[hybrid DFT (HSE06)] PtGeS (Pca21), (010) surface, 11.8 Å film: calculated band gap = 1.5 eV
[DFT-PBEsol] triclinic Sn6GaGe8C3 (P1, no. 1), dopants on mutually distant sites (remark: doubtful): interaction energy of the pair (negative for attraction) = -0.122 eV
[SevenNet-0 (machine-learned potential)] hexagonal Rh3In (P6_3/mmc, no. 194): formation energy = -0.2 eV/atom
[TM] tetragonal SrRhCoAs2 (I-4m2, no. 119), (100) surface, film thickness 3.9 Å: work function = 4.4 eV
[DFT (r2SCAN)] monoclinic ordered AgIn0.5Ga0.5SeTe (C2, no. 5), (100) surface, film thickness 9.3 Å (remark: doubtful: the cells may differ in a second way, such as a distortion that only some of them made, so their differences needn't come from the stated change): electron affinity = 3.8 eV
[DFT-PBEsol] VZn7 (Fm-3m), neutral Zn-on-V antisite, 32-atom cell, V-rich (remark: doubtful): formation energy = 0.8 eV
[PET-OMAD-S+D3(BJ) (machine-learned potential)] cubic LiZrPtGa (F-43m, no. 216): formation energy = -0.9 eV/atom
[hybrid DFT (HSE06)] monoclinic ordered InP0.4As0.6 (C2, no. 5): calculated widest gap near the Fermi level = 0.753 eV, calculated gap between filled and empty levels = 0.753 eV; vs lab value: InP0.4As0.6 (alloy, F-43m): band gap = 0.79 eV (film, 77 K, photoluminescence)
[DFT (r2SCAN)] tetragonal Ni4Cu4Zn (I4/mmm, no. 139), (001) surface, film thickness 3.6 Å: surface energy = 2.1 J/m2
[r²SCAN0] monoclinic Cd2Al8As7PS2 (Pm, no. 6): calculated band gap = 3.1 eV
[DFT (r2SCAN)] Ti2InN MAX phase, (10-10) surface, film thickness 5.3 Å: mean distance to the nearest neighbour = 2.276 Å, distance between the film's outermost nuclei = 7.461 Å, shortest distance between two atoms = 2.025 Å
[r²SCAN+D3(BJ)] CuNCO (P21/m): onset of strong absorption (10 per μm) = 2.820 eV, reflectance at 589 nm = 20.17 %, refractive index at 589 nm = 2.631, extinction coefficient at 589 nm = 0.012, refractive index at 193 nm = 1.019, extinction coefficient at 193 nm = 1.383
[HISS] Zr3Ti3Ge2Si (P-62m), (10-10) surface, 12.1 Å film (remark: doubtful: it includes the strain energy of another functional's geometry): surface energy = 2.4 J/m2
[r²SCAN+D3(BJ)] rhombohedral AlCl3 (aluminum chloride) (R-3, no. 148), two-dimensional structure, number of layers: 3 (remark: doubtful): hole mass (harmonic mean over directions) = 2.017 m_e
[DFT-PBEsol] hexagonal VSn2 (P6_222, no. 180): transverse speed of sound in a polycrystal = 2.754 km/s, elastic Debye temperature = 340.8 K
[SOGGA] tetragonal MgLa4Cu (P4/mmm, no. 123): density of states within about 0.4 eV of the Fermi level = 1.310 states/eV per atom